{"formula": "strontium hafnium oxide", "sg": "R3m", "xc": "GGA-PBEsol", "remark": "without LO-TO splitting", "highest zone-center phonon [cm-1]": 598}
{"formula": "beta-elemental tin", "case": "(001) plane strained biaxially by +2%", "experimental value": "unstrained Sn (beta-Sn, body-centred tetragonal, I41/amd): highest zone-centre phonon 125.1 cm⁻¹ (300 K, Raman scattering)", "xc": "GGA-PBEsol", "remark": "without LO-TO splitting", "highest zone-center phonon [cm-1]": 118}
{"formula": "ordered PbS0.5Se0.5", "sg": "P3m1", "xc": "GGA-PBEsol", "remark": "without LO-TO splitting", "highest zone-center phonon [cm-1]": 192}
{"formula": "Li2PtGa", "sg": "F-43m", "xc": "SevenNet-l3i5 (machine-learned potential)", "remark": "without LO-TO splitting", "highest zone-center phonon [cm-1]": 405}
{"formula": "MgFeO2", "sg": "P4/mmm", "xc": "PET-OMat-S (machine-learned potential)", "remark": "without LO-TO splitting", "highest zone-center phonon [cm-1]": 662}
{"formula": "NiWO4", "sg": "P2/c", "experimental value": "highest zone-centre phonon 892 cm⁻¹ (monoclinic wolframite, single crystal, 300 K, polarized Raman scattering)", "xc": "r2SCAN meta-GGA", "remark": "not the ground state; without LO-TO splitting", "highest zone-center phonon [cm-1]": 876}
{"formula": "KNaVNbO6", "sg": "Pmmm", "case": "using the KNaTaNbO6 cell parameters", "xc": "SevenNet-l3i5 (machine-learned potential)", "remark": "without LO-TO splitting", "highest zone-center phonon [cm-1]": 698}
{"formula": "PdIrGe", "sg": "P63/mmc", "xc": "DFT-LDA", "remark": "without LO-TO splitting", "highest zone-center phonon [cm-1]": 249}
{"formula": "MnCoAlSi", "sg": "F-43m", "case": "under uniaxial strain of +1.5% in the [111] direction, other dimensions fixed", "xc": "PET-OMat-S (machine-learned potential)", "remark": "without LO-TO splitting", "highest zone-center phonon [cm-1]": 356}
{"formula": "ordered In0.5Al0.5As0.5Sb0.5", "sg": "P3m1", "case": "under uniaxial strain of +1% in the [11-20] direction, other dimensions fixed", "xc": "PET-OMat-S+D3(BJ) (machine-learned potential)", "remark": "without LO-TO splitting", "highest zone-center phonon [cm-1]": 298}
{"formula": "rock-salt ScN", "sg": "Fm-3m", "case": "+2.25% shear strain between [001] and [110]", "experimental value": "ScN (Fm-3m): highest zone-centre phonon 340.7 cm⁻¹ (film, spectroscopic ellipsometry)", "xc": "LAK", "remark": "without LO-TO splitting", "highest zone-center phonon [cm-1]": 331}
{"formula": "ordered Si0.5Ge0.5", "sg": "P-3m1", "case": "(11-20) plane strained biaxially by +0.8%", "experimental value": "Si0.5Ge0.5 (diamond-type random alloy, Fd-3m): highest zone-centre phonon 490 cm⁻¹ (film, 300 K, Raman scattering)", "xc": "GGA-PBE", "remark": "without LO-TO splitting", "highest zone-center phonon [cm-1]": 462}
{"formula": "Pd2CoNiGe2", "sg": "P-6m2", "xc": "PET-OMat-S (machine-learned potential)", "remark": "without LO-TO splitting", "highest zone-center phonon [cm-1]": 269}
{"formula": "NaTlIn2C2", "sg": "P-6m2", "xc": "GGA-PBEsol", "remark": "without LO-TO splitting", "highest zone-center phonon [cm-1]": 514}
{"formula": "ordered Mg0.4Hg0.6Se", "sg": "Imm2", "xc": "RPBE", "remark": "without LO-TO splitting", "highest zone-center phonon [cm-1]": 278}
{"formula": "Ba2TiSnO6", "sg": "Fm-3m", "case": "under biaxial strain of +2.25% in the (110) plane, other dimensions fixed", "xc": "GGA-PBE", "remark": "without LO-TO splitting", "highest zone-center phonon [cm-1]": 664}
{"formula": "Zn2SSe", "sg": "P3m1", "xc": "r2SCAN meta-GGA", "remark": "without LO-TO splitting", "highest zone-center phonon [cm-1]": 305}
{"formula": "bismuth orthotantalate", "sg": "Cmmm", "xc": "SevenNet-l3i5 (machine-learned potential)", "remark": "without LO-TO splitting", "highest zone-center phonon [cm-1]": 741}
{"formula": "α-trimagnesium diantimonide", "case": "using the Mg3Bi2 cell parameters", "xc": "GGA-PBEsol", "remark": "without LO-TO splitting", "highest zone-center phonon [cm-1]": 230}
{"formula": "moly disulfide", "case": "nanosheet", "xc": "PET-MAD-S 1.6 (machine-learned potential)", "remark": "without LO-TO splitting", "highest zone-center phonon [cm-1]": 434}
{"formula": "1T-hafnium(IV) sulfide", "experimental value": "highest zone-centre phonon 340.2 cm⁻¹ (1T, 300 K, Raman scattering)", "xc": "PBE+D3(BJ)", "remark": "without LO-TO splitting", "highest zone-center phonon [cm-1]": 331}
{"formula": "ordered Cd0.5Hg0.5Se", "sg": "P3m1", "case": "(11-20) plane strained biaxially by -3%", "xc": "GGA-PBEsol", "remark": "without LO-TO splitting", "highest zone-center phonon [cm-1]": 190}
{"formula": "ordered Mg0.75Zn0.25O", "sg": "Cmmm", "case": "-1.6% uniaxial strain parallel to [010]", "xc": "PET-OMat-S (machine-learned potential)", "remark": "without LO-TO splitting", "highest zone-center phonon [cm-1]": 555}
{"formula": "ordered Ba0.5Ca0.5SnO3", "sg": "P4/mmm", "xc": "r2SCAN meta-GGA", "remark": "without LO-TO splitting", "highest zone-center phonon [cm-1]": 808}